crystal, symmetry, case, method, result, observed
In4Al2AsSb5, P3m1, -, HSE06 hybrid DFT, theoretical smallest direct gap 0.296 eV, -
CdZn2Se2Te, P3m1, -, HSE06 hybrid DFT, theoretical smallest direct gap 0.751 eV, -
cubic Ag₃HfKSe₄, P4̄3m, -, r2SCAN meta-GGA, theoretical smallest direct gap 2.157 eV, -
trigonal F₆InNaSr, P312, at 2.5 GPa, HSE06 hybrid DFT, theoretical smallest direct gap 7.980 eV, -
Mg2CdZn2S5, I-4m2, +1.5% biaxial strain in the (001) plane, DD-RSH-CAM, theoretical smallest direct gap 4.074 eV, -
trigonal Mg₂STe, P3m1, "uniaxial ε_[0001] = -3%, ε⊥ = 0", sX-LDA, "theoretical smallest direct gap 2.124 eV; energy relative to the unstrained cell 6.113 meV/atom; uniaxial stress, positive in tension -2.599 GPa", -
tetragonal BeMg₂Se₄Zn, I4̄2m, -, DFT-LDA, theoretical smallest direct gap 2.252 eV, -
hexagonal AsBeNa, P6₃/mmc, -, DD-r²SCANH, theoretical smallest direct gap 2.594 eV, -
Y2ScInN4, P4/mmm, -, HSE06 hybrid DFT, theoretical smallest direct gap 0.923 eV, -
trigonal Cd₅Se₆Zn, P3m1, -, GLLB-SC, theoretical smallest direct gap 1.390 eV, -
CsAgPdO2, C2/m, on the lattice of CsKPdO2, HSE06 hybrid DFT, theoretical smallest direct gap 0.761 eV, -
ZnSiN2, I-42d, -, QSGW, theoretical smallest direct gap 5.599 eV, -
SrPbS2, R-3m, -, DSH, theoretical smallest direct gap 2.708 eV, -
orthorhombic Ga₅P₄Sb, Imm2, -, DFT-LDA, theoretical smallest direct gap 0.708 eV, -
monoclinic BaClH₃Sr, C2/m, -, HISS+SOC, theoretical smallest direct gap 3.395 eV, -
tetragonal aluminium antimonide (AlSb), P4₂/mnm, uniaxial strain ∥ [110]: -1%, GLLB-SC, theoretical smallest direct gap 1.600 eV, unstrained AlSb (F-43m): smallest direct gap = 2.22 eV